With r2SCAN+SOC, we obtain for A15 Mo3Ga (Pm-3n) an average DOS within approximately ±0.2 eV of the Fermi level of 0.443 states/eV per atom. Calculations on c-boron nitride (+1% biaxial strain in the (111) plane) with RPBE yield a calculated electronic band gap of 4.5 eV. When unstrained BN (zincblende, F-43m) is measured, the band gap is 6.4 eV (300 K, indirect). With GGA-PBEsol, we obtain for AuNa2 (I4/mcm) a 300 K lattice-scattering resistivity in the basal plane of 10.06 μΩ cm, a phonon contribution to the c-axis resistivity at room temperature of 1.966 μΩ cm, a λep of 0.193 and a conduction-electron mean free path at room temperature of 33.95 nm. Calculations on cubic magnesium stannide with SCAN (remark: without LO-TO splitting) yield an ω_max(Γ) of 221 cm⁻¹. As measured, it has a highest zone-centre phonon of 221 cm⁻¹ (antifluorite, ceramic, 300 K, Raman spectroscopy).